At the PET-OMat-S (machine-learned potential) level, CuPt-ordered Ga2AsSb [R3m] (+1.6% biaxial strain in the (11-20) plane) shows a strain energy per atom of 4.743 meV/atom and an average in-plane normal stress (+ tensile, − compressive) of 1.690 GPa.
According to PBE, lithium tetrafluoroborate [Cmcm] (remark: doubtful) has a hole effective mass (harmonic mean over directions) of 6.624 m₀.
According to GW (G₀W₀@PBE), AlBN2 [P3m1] (+0.75% shear strain between [1-100] and [11-20]) has a calculated band gap of 5.62 eV.
According to MACE-MPA-0 (machine-learned potential), L10 GaTi [P4/mmm] has a mean atomic volume of 15.7 Å³ per atom.
At the PBEsol level, Co3RuSi4 [R3] (+1% biaxial strain in the (0001) plane) shows a magnetization M of 0.11 μB/atom.
According to PBEsol, NbRuBa2O6 [P4/mmm] (+3% biaxial strain in the (110) plane) has a mean atomic volume of 13.6 Å³ per atom.
At the PBE+D3 level, Tl2S [P63/mmc] shows a mean atomic volume of 27.8 Å³ per atom. Measurements on Tl2S (R3) find a volume of 28.71 Å³/atom (diffraction).
According to LDA, CrWO6 [P2_1/m] (+3% biaxial strain in the (001) plane) has a hole effective mass (harmonic mean over directions) of 1.925 m₀.
According to LDA, silver(II) oxide [P4_2/mmc] has a ΔEf of -0.32 eV/atom. Experimentally, Ag2O2 (P21/c) has a formation enthalpy of -24.3 kJ/mol (single crystal, 298 K).
According to PW91, tantalum arsenide [Fm-3m] (remark: doubtful: it includes the strain energy of another functional's geometry) has an E − E(I41md) of 558.4 meV/atom.
At the LDA level, In2Hf2O7 [C2/m] shows a frequency of the lowest Γ-point optical mode (negative values denote imaginary frequencies) of -33.14 cm^-1.
At the PBEsol level, VNbS4 [P2/m] shows a mean density of states in a window of roughly ±0.2 eV centred on EF of 0.663 states/eV per atom, a spin polarization near the Fermi level of 13.24 %, a maximum local spin moment of 0.713 μB and an E − E(Cmmm) of -17.08 meV/atom.
According to PBEsol, PbSnBa2O6 [P4/mmm] (remark: doubtful) has a mean density of states in a window of roughly ±0.2 eV centred on EF of 0.056 states/eV per atom.
According to PBEsol, AlY3O6 [R3] (-3.6% uniaxial strain along [11-20], other dimensions held) has a strain energy per atom of 15.72 meV/atom and a uniaxial tensile stress (negative in compression) of -11.11 GPa.
According to PBEsol, TiZrSiGe [Pmm2] (-3% uniaxial strain along [100]) has a mean density of states in a window of roughly ±0.2 eV centred on EF of 0.530 states/eV per atom, an average Fermi velocity of 3.756 10⁵ m/s, a strain energy per atom of 6.790 meV/atom and a uniaxial tensile stress (negative in compression) of -3.983 GPa.
According to PBE, Pb3Ge7C2 [Cm] has a mean atomic volume of 23.7 Å³ per atom.